Formula	Space group	Case	experiment	Method	Remark	Result
TaNbP2 (tantalum niobium phosphide)	P-6m2, hexagonal	-	-	PBE+rVV10L	-	enthalpy of formation -1.00 eV per atom
Zn3SSeTe	P3m1, trigonal	-	-	PW91	-	calculated band gap 0.33 eV
CuAu-ordered GaAlN2	-	+1% biaxial strain in the (001) plane	-	DFT-PBE	-	volume per atom 11.3 Å³/atom
Mg3ZnS4 (magnesium zinc sulfide)	Cmmm, orthorhombic	-	-	PBE+D3	without LO-TO splitting	highest phonon wavenumber at q = 0 (without LO–TO splitting) 354 cm^-1
CuMnSb (copper manganese antimonide)	I-4m2, tetragonal	-1.5% uniaxial strain along [100]	-	DFT-PBE	-	net spin moment 0.00 μ_B/atom
Zr2AuCuSi4 (zirconium gold copper silicide)	P-4m2, tetragonal	-	-	DFT (r2SCAN)	-	density of electronic states g(E) within roughly 0.2 eV on either side of the Fermi level 0.401 states/eV per atom
BAl2AsSb2	Cm, monoclinic	-	-	DFT-PBEsol	-	⟨d⟩ from the B site to its 4 NNs 2.267 Å
Nb2CrN3 (niobium chromium nitride)	P-6m2, hexagonal	-	-	PET-OMat-S (machine-learned potential)	-	B_0 272 GPa
Cd2TeSe	P4/mmm, tetragonal	-	-	revPBE	-	density of electronic states g(E) within roughly 0.2 eV on either side of the Fermi level 0.295 states/eV per atom; mean Fermi speed 4.534 10⁵ m/s
rubidium auride (RbAu)	Pm-3m, cubic	-	-	r²SCAN+rVV10	-	Poisson's ratio (Voigt–Reuss–Hill average) 0.271; longitudinal wave velocity of the polycrystalline aggregate 2.130 km s⁻¹; transverse elastic wave velocity in the polycrystal 1.194 km s⁻¹; Debye temperature from elastic wave velocities 123.4 K
Cd3GaN (cadmium gallium nitride)	Pm-3m, cubic	-	-	PET-OMat-S (machine-learned potential)	-	lowest optical phonon frequency at Γ (imaginary shown as negative) -27.10 cm^-1
SnGeSi2N4	I-4	-	-	DFT-PBEsol	-	volume per atom 12.6 Å³/atom
cubic diamond (carbon)	-	-	smallest direct gap = 7.3 eV (ultraviolet reflectance with Kramers-Kronig analysis)	B3LYP	-	calculated direct band gap 7.433 eV
ScCuTe2 (scandium copper telluride)	P3m1, trigonal	-	-	DFT-PBE	-	volume per atom 26.4 Å³/atom
Pb3Hf2SnO9 (lead hafnium tin oxide)	P4mm, tetragonal	-	-	DFT-PBE	-	hole effective mass m_h* harmonically averaged over directions 0.745 m₀
Rb2LuAgI6 (rubidium lutetium silver iodide)	Fm-3m, cubic	on the lattice of K2LuAgI6	-	DFT-PBE	-	calculated direct band gap 2.290 eV